Calculated properties

| formula | space group | system | theory | remark | theoretical Eg [eV] | expt. |
|---|---|---|---|---|---|---|
| B6N5As | No. 8 | - | TPSS | - | 0.00 | - |
| γ-Si3N4 | No. 227 | - | r2SCAN meta-GGA | - | 4.03 | band gap = 5.05 eV |
| 2H-TaS2 | No. 194 | - | PBE+D3(BJ) | - | 0.00 | - |
| Hf3Ti3C4 | No. 156 | 4 GPa | r2SCAN meta-GGA | - | 0.00 | - |
| bromellite (BeO) | - | (0001)-plane biaxial strain: -1% | HSE06@PBE | - | 9.68 | unstrained BeO (P63mc): band gap = 10.4 eV |
| Si6GeSn5 | No. 156 | (0001)-plane biaxial strain: -3% | DFT-LDA | - | 0.00 | - |
| B2AlSb3 | I-4m2 | - | HSE06@PBE | - | 0.82 | - |
| Si4Ge3Sn | No. 8 | uniaxial [010] strain of +0.8% | optB88-vdW | doubtful: the gap is so narrow that the bands may be crossed or inverted | 0.11 | - |